First-principles data

Task: estimate the r2SCAN+U result for AgCoF5 in P4/m, tetragonal.
Answer: volume 16.2 Å³ per atom
When AgCoF5 (C2/c) is measured, the volume is 13.41 Å³/atom (293 K, diffraction).

Task: estimate the r2SCAN+rVV10 result for ZnAlS2Br in P3m1, trigonal.
Answer: calculated band gap of a free layer 0.00 eV